{"formula": "NaLiSnTeO6", "sg": "R3, No. 146", "xc": "SevenNet-l3i5 (machine-learned potential)", "remark": "without LO-TO splitting", "maximum zone-center phonon frequency (no LO-TO splitting) [1/cm]": 652}
{"formula": "CaMoSe4", "sg": "I4_1/a, No. 88", "xc": "rMS-RPBEl", "CBM effective mass [m₀]": 0.74}
{"formula": "Ag3CuS2", "sg": "I4_1/a, No. 88", "xc": "mTASK", "remark": "doubtful", "directionally averaged hole effective mass (harmonic mean) [m₀]": 0.762}
{"formula": "Y3Tl", "sg": "Pm-3m, No. 221", "xc": "hybrid DFT (HSE06)", "compression modulus [GPa]": 47}
{"formula": "Mn5Au", "sg": "Cmmm, No. 65", "xc": "DFT (PBEsol)", "volume per atom [Å³ per atom]": 12.1}
{"formula": "C8H26Al2N4", "sg": "P-1, No. 2", "case": "at 3 GPa", "xc": "r2SCAN+D4", "remark": "doubtful: the cell isn't fully relaxed", "CBM effective mass [m₀]": 1.22}
{"formula": "HfTi2PdNi3P4", "sg": "Pm, No. 6", "xc": "MGGAC", "average DOS within approximately ±0.4 eV of the Fermi level [states/eV per atom]": 0.325}
{"formula": "Ti2BiSb3", "sg": "Fmm2, No. 42", "case": "-0.5% biaxial strain in the (001) plane", "xc": "hybrid DFT (HSE06)", "calculated band gap [eV]": 0.00}
{"formula": "YGaO3", "sg": "Imma, No. 74", "xc": "DFT (r2SCAN)", "volume per atom [Å³ per atom]": 11.1}
{"formula": "HfO3", "sg": "Cmcm, No. 63", "case": "-1% biaxial strain in the (010) plane", "xc": "r2SCAN+D3(BJ)", "volume per atom [Å³ per atom]": 11.4}
{"formula": "In3AlAs4", "sg": "Cm", "case": "P1 order with 46% unlike pairs", "xc": "DFT-LDA", "remark": "doubtful: it includes the strain energy of another functional's geometry", "energy relative to the ordered Cm structure [meV atom⁻¹]": -4.072}
{"formula": "VCoGe", "sg": "F-43m, No. 216", "xc": "DFT (r2SCAN)", "lowest zone-center optical phonon frequency (negative if imaginary) [1/cm]": 257.2}
{"formula": "Sc4O", "sg": "Cmce, No. 64", "xc": "SevenNet-0 (machine-learned potential)", "remark": "doubtful: it relaxed to a cell whose proportions differ from the given one's by over 8%", "volume per atom [Å³ per atom]": 18.1}
{"formula": "Ni2P", "sg": "P42/mnm", "expt.": "Ni2P (P-62m): volume 11.17 Å³/atom (diffraction)", "xc": "MACE-MPA-0 (machine-learned potential)", "volume per atom [Å³ per atom]": 13.7}
{"formula": "Zn2HfSiO6", "sg": "R3, No. 146", "xc": "SevenNet-0 (machine-learned potential)", "compression modulus [GPa]": 224}
{"formula": "Zr3NiO", "sg": "Cmcm, No. 63", "xc": "PBEsol+DMFT", "long-time d-shell moment in the paramagnet (maximum over sites) [μ_B]": 0.052, "maximum equal-time d-shell moment [μ_B]": 1.059, "effective mass enhancement": 1.057}
{"formula": "CaGdSeS", "sg": "P4mm, No. 99", "xc": "DFT (PBEsol)", "remark": "not the ground state", "average DOS within approximately ±0.2 eV of the Fermi level [states/eV per atom]": 1.063, "spin polarization near E_F [%]": -76.63, "Voigt–Reuss–Hill shear modulus [GPa]": 45.93, "modulus of elasticity (Hill average) [GPa]": 112.9, "c11 [GPa]": 126.0, "c12 [GPa]": 67.62}
{"formula": "Kr", "sg": "Im-3m", "expt.": "Kr (Fm-3m): band gap 11.6 eV (exciton series limit in absorption and reflection)", "xc": "DFT-LDA", "calculated direct gap E_g,dir [eV]": 6.849}
{"formula": "CrIr3", "sg": "P6_3/mmc, No. 194", "case": "+1.5% uniaxial strain along [0001]", "xc": "DFT (PBEsol)", "calculated band gap [eV]": 0.00}
{"formula": "HfZrTi4Mo2C6", "sg": "Pm, No. 6", "xc": "DFT (r2SCAN)", "heat of formation [eV/atom]": -0.67}
{"formula": "MnCo3Pt2Ni2", "sg": "P-4m2, No. 115", "xc": "PET-OMat-S (machine-learned potential)", "compression modulus [GPa]": 146}
{"formula": "Sc4FeCo", "sg": "P4/mmm, No. 123", "xc": "DFT (r2SCAN)", "calculated band gap [eV]": 0.00}
{"formula": "PbGe2Cl6", "sg": "C2/m, No. 12", "xc": "DFT (r2SCAN)", "volume per atom [Å³ per atom]": 34.2}
{"formula": "MnRu4Pb3", "sg": "I4/mmm", "xc": "hybrid DFT (HSE06)", "volume per atom [Å³ per atom]": 16.8}